DFT results

formula, space group, experimental value, method, remark, formation energy [eV per atom]
monoclinic Al₄BNPAs₃, "Cm, no. 8", -, PET-MAD-S 1.6 (machine-learned potential), -, -0.30
Ti2Si, I4/mcm, -, hybrid DFT (HSE06), doubtful: it includes the strain energy of another functional's geometry, -0.74
hexagonal MoTaN₂, "P6̄, no. 174", -, DFT (r2SCAN), -, -0.87
tetragonal Ir₂HfSi₂, "I4/mmm, no. 139", -, DFT (r2SCAN), -, -0.90
tetragonal SnSrS₂, "P4/mmm, no. 123", -, SCAN, -, -1.43
orthorhombic AlAg₂La₂, "Immm, no. 71", -, hybrid DFT (HSE06), -, -0.34
rhombohedral AlB₄N₃P₂, "R3m, no. 160", -, vdW-DF-cx, doubtful: it includes the strain energy of another functional's geometry, -0.71
BaGa2Si2, P-3m1, -, hybrid DFT (HSE06), doubtful: it includes the strain energy of another functional's geometry, -0.24
cubic VKBr₆, "F4̄3m, no. 216", -, vdW-DF3-opt1, -, -1.20
spinel cadmium aluminate, -, "formation enthalpy = -1917 kJ/mol (298 K, Kubaschewski's thermochemical tables)", DFT (r2SCAN), -, -2.70
hexagonal strontium zirconate, "P6₃/mmc, no. 194", SrZrO3 (Pnma): formation enthalpy = -422.6 kcal/mol (298 K), hybrid DFT (HSE06), -, -3.30
Ta3Nb2W, Cmmm, -, DFT (r2SCAN), -, -0.02
rhombohedral TiSHI, "R3m, no. 160", -, RPA@r2SCAN, -, -0.87
tetragonal VZn₂AcN₄, "I4̄2m, no. 121", -, r2SCAN+rVV10+SOC, -, -0.89
cubic HgLiRbTe, "F4̄3m, no. 216", -, hybrid DFT (HSE06), -, -0.63
monoclinic Zn₃BeSe₄, "Pm, no. 6", -, DFT (PBEsol), -, -0.68